First-principles data

When TaFe2 [No. 227] is calculated with r2SCAN, the density of states within about 0.2 eV of the Fermi level is 1.017 states/eV per atom, the spin polarisation near the Fermi level is 24.14 % and the largest spin moment on one atom is 2.163 μB.

We ran r2SCAN on ordered Na0.5Li0.5Te [No. 156] and found that its formation energy is -0.81 eV per atom.

We ran PBE on AgCrSeTe [No. 160] (+3% biaxial strain in the (0001) plane) (remark: doubtful: it includes the strain energy of another functional's geometry) and found that its energy relative to the unstrained cell is -4.299 meV/atom.

Experiment gives ZrO2 (phase not stated) a band gap of 5.8 eV. When anatase-type ZrO2 [No. 141] is calculated with HSEsol, the calculated band gap is 5.54 eV.

When Ga3AlN2As2 [Cm] is calculated with PBEsol, the mean distance from the As site to its 4 nearest neighbours is 2.399 Å.

As measured, KCl (Fm-3m) has a band gap of 8.5 eV (rock-salt, approximate). When KCl is calculated with HSE06@PBE, the calculated band gap is 6.33 eV.

We ran PW91 on BaZr3O6 [No. 123] (on the lattice of BaTi3O6) (remark: doubtful: the cells may be in different spin or electronic states, so their differences needn't come from the stated change) and found that its density of states within about 0.2 eV of the Fermi level is 0.476 states/eV per atom.

When ZnGeN2 (ordered orthorhombic, wurtzite-derived, Pna21) is measured, a = 6.44, b = 5.467, c = 5.191 Å (Pna21 setting, x-ray diffraction, on the paper's own axes). When orthorhombic ZnGeN2 [Pna21] (-2.4% biaxial strain in the (010) plane) is calculated with PBE, the lattice constant a is 5.378 Å, the lattice constant b is 6.611 Å, the lattice constant c is 5.123 Å, the density is 6.054 g/cm³, the mean distance to the nearest neighbour is 1.904 Å and the shortest distance from N to its first shell of neighbours is 1.861 Å.

We ran PBEsol on cubic KAlO2 (remark: without LO-TO splitting) and found that its highest zone-center phonon is 960 cm⁻¹.

When KInS2 (R-3m) is measured, a = 3.875, c = 21.794 Å (α-NaFeO2 type, normal conditions, quenched high-pressure phase). We ran PBE on KInS2 [No. 166] and found that its density is 3.669 g/cm³, its mean distance to the nearest neighbour is 2.815 Å, its lattice constant a is 3.941 Å, its lattice constant c is 22.01 Å and its mean distance from the In site to its 6 nearest neighbours is 2.690 Å.

When AgBS2 [I-42d] is calculated with PBEsol, the hole mass (harmonic mean over directions) is 0.804 m_e.

When SmGd [No. 194] is calculated with LDA, the density of states within about 0.2 eV of the Fermi level is 2.723 states/eV per atom, the spin polarisation near the Fermi level is 57.76 % and the largest spin moment on one atom is 7.925 μB.

When B3Sb2As [No. 44] (+1.5% biaxial strain in the (001) plane) is calculated with PBEsol, the lattice constant a is 3.645 Å, the lattice constant b is 10.94 Å, the lattice constant c is 5.041 Å, the density is 5.795 g/cm³, the mean distance to the nearest neighbour is 2.151 Å and the shortest distance from B to its first shell of neighbours is 2.081 Å.

Experiment gives HfSe2 (P-3m1) a smallest direct gap of 2.02 eV (1T, reflectivity). We ran GW (G0W0@PBE) on 1T-HfSe2 [P-3m1] and found that its calculated smallest direct gap is 2.129 eV.

When InPb2TaO6 [No. 123] (at 12 GPa) is calculated with PBE, the lattice constant a is 4.039 Å, the lattice constant c is 8.161 Å, the density is 10.05 g/cm³, the mean distance to the nearest neighbour is 2.134 Å and the mean distance from the In site to its 6 nearest neighbours is 2.062 Å.

When NaCuB2Te4 [No. 97] (at 2 GPa) is calculated with PBEsol, the lattice constant a is 7.428 Å, the lattice constant c is 5.933 Å, the density is 6.276 g/cm³, the mean distance to the nearest neighbour is 2.445 Å, the shortest distance from Te to its first shell of neighbours is 2.271 Å and the longest distance from Te to its first shell of neighbours is 2.271 Å.

We ran PBEsol on ZrTaSi2 [No. 25] and found that its density of states within about 0.2 eV of the Fermi level is 0.533 states/eV per atom and its mean Fermi velocity is 5.601 10⁵ m/s.

We ran HSE06@PBE on Ba2ZnWO6 [Fm-3m] and found that its calculated smallest direct gap is 4.905 eV.

We ran PBEsol on Ge7Si5 [Cm] (-2.4% biaxial strain in the (001) plane) and found that its longest distance from Ge to its first shell of neighbours is 2.450 Å and its strain normal to the (001) plane is 1.589 %.

We ran LDA on MoSeTe [No. 164] (-1.2% biaxial strain in the (0001) plane) and found that its energy relative to the unstrained cell is 4.266 meV/atom and its mean in-plane stress, positive in tension is -2.496 GPa.

We ran MS2 on TiNbVN3 [No. 156] and found that its density of states within about 0.4 eV of the Fermi level is 0.447 states/eV per atom.

We ran optB88-vdW on PtCu2Al3 [No. 42] and found that its density of states within about 0.2 eV of the Fermi level is 0.351 states/eV per atom.

We ran PET-MAD-S 1.6+D3(BJ) (machine-learned potential) on NaHS [No. 11] (+1.8% shear strain between [001] and [010]) and found that its energy relative to the unstrained cell is 0.189 meV/atom and its shear stress is 0.173 GPa.

We ran PET-OMat-S (machine-learned potential) on ordered AuGa0.5Al1.5 [No. 47] and found that its volume is 19.4 Å³ per atom.

We ran HSE06@PBE on a sheet of InSbS3 and found that its calculated smallest direct gap is 2.565 eV.

When TiTa [Cmmm] (on the lattice of TiMo) is calculated with PBE, the mean distance to the nearest neighbour is 2.673 Å and the mean distance from the Ta site to its 14 nearest neighbours is 2.931 Å.

When MgRuP2 [No. 160] is calculated with PBEsol, the mean Fermi velocity is 3.551 10⁵ m/s.

We ran PET-MAD-S 1.6 (machine-learned potential) on LiGaAsCl [No. 24] (at 6 GPa) and found that its volume is 19.6 Å³ per atom.

When Cd2ZnSSe2 [No. 8] (-1% biaxial strain in the (100) plane) is calculated with SevenNet-0 (machine-learned potential), the energy relative to the unstrained cell is 1.027 meV/atom and the mean in-plane stress, positive in tension is -0.622 GPa.

We ran HSE06 on a sheet of ScGe2SbS5 (+2% biaxial strain in its plane) (remark: doubtful) and found that its electron affinity is 5.60 eV.

We ran PBE+D3(BJ) on ordered ZnSe0.5Te0.5 [No. 156] and found that its bulk modulus is 50 GPa.

When BaSi2 [No. 164] (on the lattice of CaSi2) is calculated with WC, the lowest optical phonon at the zone centre (negative if imaginary) is 181.6 cm⁻¹.